Simulation summary

formula	symmetry	case	functional	remark	result	observed
Co₂OS	Pmmn	-	r2SCAN	-	cell volume per atom 10.4 Å^3/atom	-
Pd₁₂WMg₃	P4/mmm	-	EAM (force field)	-	bulk modulus B 129 GPa	-
Zr₂HfSTe₅	Cm	-	rev-vdW-DF2	-	cell volume per atom 29.1 Å^3/atom	-
Nb₆TiGe	Amm2	-	PBEsol	-	density of electronic states g(E) within roughly 0.2 eV on either side of the Fermi level 1.052 states/eV per atom	-
Sb3Se4	R-3m	-	mBEEF	-	calculated band gap Eg 0.00 eV	-
PdPtFe₃Mn₃	P4mm	in the unit cell of Mn₃Fe₃PtNi	N12	doubtful	magnetic moment 0.53 μ_B/atom	-
Ag₄Pt₄ScY₃	Cm	-	rMS-RPBEl	-	density of electronic states g(E) within roughly 0.4 eV on either side of the Fermi level 0.475 states/eV per atom	-
C₁₆H₁₁IO	P1	-	HSE06+D3(BJ)	-	calculated band gap Eg 2.91 eV	-
In₅Ni₂Zr	I4/mmm	-	PBEsol	-	density of electronic states g(E) within roughly 0.2 eV on either side of the Fermi level 0.368 states/eV per atom	-
Au₃Mo₄O₁₂	Im3̄	in the unit cell of Mo₄Cu₃O₁₂	BEEF-vdW	-	density of electronic states g(E) within roughly 0.4 eV on either side of the Fermi level 0.297 states/eV per atom	-
3R-AlAgO₂	-	-	r2SCAN	-	median ħω of optical transitions 5.380 eV	-
BaGe₄O₉	P321	(112̄0) in-plane biaxial strain of -1.6%	r2SCAN	-	cell volume per atom 13.1 Å^3/atom	unstrained BaGe4O9 (P3): volume 13.17 Å³/atom (diffraction)